First-principles data

- Ga7AlN2P6 (R3m): MACE-MPA-0 (machine-learned potential) lowest ω_opt(Γ) (< 0 if imaginary) 39.31 cm⁻¹
- In4GaAlN6 (P3m1), +2% axial strain along [11-20] at fixed cross-section: DFT-LDA energy relative to the unstrained structure 3.896 meV per atom, uniaxial tensile stress (negative in compression) 4.783 GPa
- K2NaV3O9 (Pm): PBE+U magnetic moment per atom 0.00 μB per atom
- LiAsF6 (lithium hexafluoroarsenate) (R-3), -0.8% (0001) biaxial strain: r2SCAN meta-GGA c-axis length 13.09 angstrom, average distance from each atom to its closest neighbor 1.775 angstrom, minimum first-shell coordination distance d_min of As 1.743 angstrom, maximum first-shell bond length around arsenic 1.743 angstrom, εzz (z normal to the (0001) plane) 0.389 % [experiment: unstrained LiAsF6 (R-3): a = 5.016, c = 13.028 Å (powder XRD)]
- Pb2GaVO6 (P4/mmm): PET-MAD-S 1.6 (machine-learned potential) C44 106.9 GPa
- IrV3O6 (R3m), +1.5% (0001) biaxial strain: GGA-PBE density of states within about 0.2 eV of the Fermi energy 0.662 states/eV per atom, energy relative to the unstrained structure 5.292 meV per atom, mean in-plane stress σ∥ (positive = tensile) 2.739 GPa
- chalcopyrite magnesium silicon nitride (I-42d): HSE06@PBE theoretical energy band gap 4.79 eV [experiment: MgSiN2 (wurtzite-type superstructure, orthorhombic, Pna21): band gap 5.6 eV (powder, X-ray absorption and emission spectroscopy)]
- ordered Ga0.2Al0.8As (R3m): DFT-LDA me* 0.09 m₀
- InScAl2O6 (P2_1/c): GGA-PBEsol average volume per atom 10.8 Å^3/atom
- InYO3 (P3m1): GGA-PBE lowest ω_opt(Γ) (< 0 if imaginary) 104.8 cm⁻¹
- WS2 (tungsten disulfide) (Fd-3m): GGA-PBE density of states within about 0.4 eV of the Fermi energy 0.527 states/eV per atom, Hill-averaged shear modulus GH 50.26 GPa, isotropic Young's modulus in the Voigt–Reuss–Hill (VRH) scheme 124.1 GPa, C11 139.3 GPa, C12 47.48 GPa, C44 53.37 GPa [experiment: WS2 (P63/mmc): Young's modulus 302.4 GPa (monolayer)]
- GeTe (germanium telluride), two-dimensional structure, both in-plane lattice constants changed by +1%: rSCAN theoretical energy band gap 1.08 eV
- YAlO3 (yttrium orthoaluminate) (R-3): GGA-PBEsol theoretical energy band gap 4.78 eV
- NaLiMg2Pd2H6 (P-3m1): GGA-PBE (remark: doubtful) c-axis length 6.514 angstrom
- PbGe2C (R3m), with the lattice vectors of SnGe2C: AM05 density of states within about 0.2 eV of the Fermi energy 0.084 states/eV per atom
- InScO3 (R3c): MACE-MPA-0+D3(BJ) (machine-learned potential) (remark: without LO-TO splitting) highest optical phonon frequency at Γ 623 cm⁻¹
- K2WCl6 (potassium hexachlorotungstate(IV)) (Fm-3m): GGA-PBEsol density of states within about 0.2 eV of the Fermi energy 1.051 states/eV per atom
- Hf3TiN4 (I4/mmm), +1.2% biaxial strain in the (001) plane: optB88-vdW theoretical energy band gap 0.00 eV
- Janus SnSSe (P3m1): r2SCAN meta-GGA theoretical lowest direct band-gap energy E_dir 1.646 eV
- ordered Zr0.25Hf0.25Ti0.5O2 (P-1), -1% (001) biaxial strain: CHGNet 0.3.0 (machine-learned potential) energy relative to the unstrained structure 2.192 meV per atom, mean in-plane stress σ∥ (positive = tensile) -2.977 GPa
- epsilon-Hf3N2, -2% (0001) biaxial strain: r2SCAN meta-GGA εzz (z normal to the (0001) plane) 1.218 %
- InGa2AsSb2 (P3m1), +0.75% shear deformation between [0001] and [1-100]: DFT-LDA density of states within about 0.2 eV of the Fermi energy 0.077 states/eV per atom, energy relative to the unstrained structure 0.132 meV per atom, tangential stress 0.201 GPa
- VSn3S4Se4 (P-3m1): DFT-LDA (remark: doubtful: it includes the strain energy of another functional's geometry) E_f -0.51 eV atom⁻¹
- MoSSe (P63mc), +0.8% biaxial strain in the (0001) plane: PBE+D3(BJ) average volume per atom 18.6 Å^3/atom